First-principles data

Within r2SCAN, Tl$_2$SnAs$_2$Se$_6$ (#147) is found to have an electronic contribution to the dielectric constant of 10.07. antiperovskite Sr$_3$SnO (#221) was studied in HSE06 with spin-orbit coupling, where its energy gap E$_g$ from HSE06 with spin-orbit interaction equals 0.05 eV, its E$_{inv}$ (HSE06, negative for inverted bands) equals 0.05 eV and its HSE06 topological band gap equals 0.00 eV. Within a learned potential, which relaxed it where DFT didn't, CaIr$_2$Al (#225) is found to have an equilibrium volume predicted by a machine-learned interatomic potential of 15.83 Å³/atom, a formation energy E$_f$ from a purely MLIP-based relaxation of -0.282 eV atom⁻¹ and an energy above hull after MLIP-only relaxation of 385 meV/atom. KAuSe (#63) was studied in r2SCAN, where its E$_{form}$ equals -0.85 eV atom⁻¹. delafossite CuScO$_2$ (#166) (temperature: 300, grain: 20) was studied in Boltzmann equation in r2SCAN, where its Tr(κ$_L$)/3 at 300 K from DFT (r2SCAN) and the Boltzmann transport equation equals 23.11 W/mK, its smallest eigenvalue of the κ$_L$ tensor at 300 K (r2SCAN-BTE) equals 19.44 W/mK, its anisotropy factor κ$_{lat}$(max)/κ$_{lat}$(min) at T = 300 K from the BTE with the r2SCAN meta-GGA equals 1.57, its r2SCAN BTE mode-averaged phonon linewidth normalized by frequency at 300 K equals 1.6 %, its r2SCAN BTE coherent share of κ$_{lat}$ at 300 K equals 1 % and its r2SCAN κ$_{ph}$ at 300 K for a crystallite size of 20 nm equals 7.4 W/mK. Within r2SCAN, Na$_2$PdSn$_2$ (#141) is found to have a mass density of 5.64 g/cc, a formation energy ΔE$_{cp}$ relative to the most competing phases of 69 meV/atom, a cohesive energy E$_c$ of 2.86 eV atom⁻¹ and a Fermi-level density of states of 0.41 per eV per atom. CaMg$_2$TeBr$_4$ (#164) was studied in HSE06, where its computed VBM–CBM gap equals 2.37 eV. Ba$_5$Zr$_2$O$_9$ (#13) (temperature: 300) was studied in Boltzmann equation in r2SCAN, where its average lattice thermal conductivity at 300 K (r2SCAN) equals 1.34 W/mK, its smallest eigenvalue of the κ$_L$ tensor at 300 K (r2SCAN-BTE) equals 1.08 W/mK, its anisotropy factor κ$_{lat}$(max)/κ$_{lat}$(min) at T = 300 K from the BTE with the r2SCAN meta-GGA equals 1.59, its r2SCAN BTE mode-averaged phonon linewidth normalized by frequency at 300 K equals 6.3 % and its r2SCAN BTE coherent share of κ$_{lat}$ at 300 K equals 36 %. Within at 0 K, r2SCAN, Ag$_2$GeWO$_6$ (#146) is found to have a max. clamped EO coefficient r$_{ij}$ of 5.06 pm/V, a clamped Pockels figure of merit n³r maximised over direction of 63.4 pm/V and a max. n³r^S/ε (ε parallel to the field) of 3.32 pm/V. Hg2TeO3 (Pma2) was studied in r2SCAN+rVV10, where its mass density equals 8.22 g/cc, its formation energy ΔE$_{cp}$ relative to the most competing phases equals 45 meV/atom and its cohesive energy E$_c$ equals 2.78 eV atom⁻¹. As measured, it has a density of 8.12 g/cm³ (magnolite, X-ray). Within r2SCAN, from the optical spectrum, Li$_2$Zn$_3$Ga (#194) is found to have a conduction-electron plasma energy of 5.48 eV. Within derived from r2SCAN and from Eliashberg theory (on PBEsol's linear response), L12 NbRu$_3$ is found to have a thermodynamic critical magnetic field at 0 K of 114 mT. LiBeBO$_3$ (#9) was studied in r2SCAN, where its atomic volume equals 7.9 Å³/atom. Measurements on LiBeBO3 (P-1) find a volume of 8.54 Å³/atom (293 K, diffraction). Within the Bethe-Salpeter equation (on r2SCAN's bands), PSI (#14) is found to have a BSE binding energy of the lowest singlet exciton of 0.282 eV, a splitting between the lowest singlet and the lowest bright exciton of 74 meV and an exciton singlet–triplet splitting of 189.8 meV. Within r2SCAN, of the electrons alone, Na2PdTe2 (Cmc21) is found to have a birefringence δ of 1.321. NaLiV$_2$O$_6$ (#146) (wavelength: 1064) was studied in crystal optics for second-harmonic generation (r2SCAN's bands, shifted to HSE06's gap), where its birefringent walk-off at the best phase-matching orientation for a 1064 nm pump equals 8.1 deg, its refractive-index anisotropy at 1064 nm equals 0.270 and its minimum phase-matchable second-harmonic wavelength λ$_{SH}$ equals 349 nm.